Calculated properties

[GGA-PBEsol] HfC (P63/mmc), started as wurtzite: density of states within about 0.2 eV of the Fermi energy = 0.090 states/eV per atom, polycrystalline shear modulus in the Voigt-Reuss-Hill approximation = 75.43 GPa, VRH Young's modulus = 200.9 GPa, total energy with respect to the NaCl-type structure = 324.7 meV/atom, νH = 0.332 [lab value: HfC (Fm-3m): shear modulus 179 GPa (ceramic, 298 K, self-bonded sintered compact), Young's modulus 430 GPa, Poisson's ratio 0.16]
[r2SCAN meta-GGA] C40 VSi2 (P6422), -1.5% biaxial strain in the (10-10) plane: calculated band-gap energy = 0.00 eV [lab value: unstrained VSi2 (P6222): band gap 0 eV (a metal, no gap)]
[LDA (VWN)+SOC] MoNbN₂ (Pmm2): density of states within about 0.2 eV of the Fermi energy = 0.387 states/eV per atom
[GGA-PBE] HgMg₅O₆ (C2/m): hole eff. mass (directional harmonic avg.) = 0.969 m0
[DFT-LDA] ZrNi6Si6 (P6/mmm), -0.75% uniaxial strain along [0001]: calculated band-gap energy = 0.00 eV
[PBE+D3(BJ)] WReSe4 (P-6m2): magnetic moment = 0.06 μ_B/atom
[GGA-PBEsol] VZrHfO₆ (P3m1): formation energy from the elements = -3.06 eV atom⁻¹
[PET-OMat-S (machine-learned potential)] Fe2MnPd2Ni3 (Pmm2) (remark: not the ground state): lowest Γ-point phonon frequency excluding acoustic modes (imaginary reported as negative) = 98.45 cm^-1
[PBE+D3(BJ)] W3MoS8 (Imm2), -1% biaxial strain in the (010) plane: calculated minimum direct band gap = 1.459 eV [lab value: Mo0.25W0.75S2 (alloy, P63/mmc): optical gap 1.9 eV (1 layer, reflectance contrast at room temperature)]
[GGA-PBEsol] Al₈Fe₄Gd (I4/mmm), -2.4% isotropic strain within the (001) plane: atomic volume = 13.7 Å³/atom
[PET-OMAD-S (machine-learned potential)] Ag₆CS (P-6m2): atomic volume = 16.2 Å³/atom
[GGA-PBE] InAlSb2 (R3m) (remark: doubtful: it includes the strain energy of another functional's geometry): relative energy vs. F-43m ordering = 0.044 meV/atom
[GGA-PBEsol] LiLaTa2O7 (I-4m2): formation energy from the elements = -3.00 eV atom⁻¹
[r2SCAN meta-GGA] AlFeNSb (P3m1): density of states within about 0.2 eV of the Fermi energy = 0.533 states/eV per atom, mean carrier speed at the Fermi energy = 5.383 10⁵ m/s
[GGA-PBEsol] SnHf₄GeSi₂O₁₆ (P-4m2), under uniaxial strain of +0.8% in the [001] direction: strain energy Es = 0.689 meV/atom, longitudinal stress in uniaxial tension (+) or compression (−) = 2.534 GPa
[PET-MAD-S 1.6 (machine-learned potential)] W₂Se₃Te (P3m1), P3m1 chemical order, 24% hetero-pairs (remark: doubtful: it includes the strain energy of another functional's geometry): energy relative to the P3m1 ordering with 6% unlike pairs = -0.196 meV/atom
[SevenNet-0 (machine-learned potential)] WCd₂ZnN₄ (Pc), +0.75% isotropic strain within the (001) plane: atomic volume = 14.9 Å³/atom
[GGA-PBEsol] tetragonal HfSrO₃: formation energy from the elements = -3.48 eV atom⁻¹ [lab value: HfSrO3 (monoclinic): formation enthalpy -1827 kJ/mol]
[GGA-PBEsol] CuSr₂SbO₆ (Fm-3m): formation energy from the elements = -1.91 eV atom⁻¹
[optB88-vdW] AsAl2BN4 (Cm): hole eff. mass (directional harmonic avg.) = 1.056 m0
[HSE06@PBE] GaInSe₂ (R3m), under uniaxial strain of +3.6% in the [11-20] direction: calculated minimum direct band gap = 0.496 eV
[PBEsol+D3] Ga₂CdS₄ (Fd-3m): formation energy from the elements = -0.74 eV atom⁻¹
[PBE0@PBE] ZnMgO₂ (R3m): calculated band-gap energy = 4.09 eV [lab value: ZnMgO2 (alloy, P63mc): band gap 4.5 eV (film)]
[GGA-PBEsol] Zn₉Co₂K (P6/mmm): density of states within about 0.4 eV of the Fermi energy = 0.539 states/eV per atom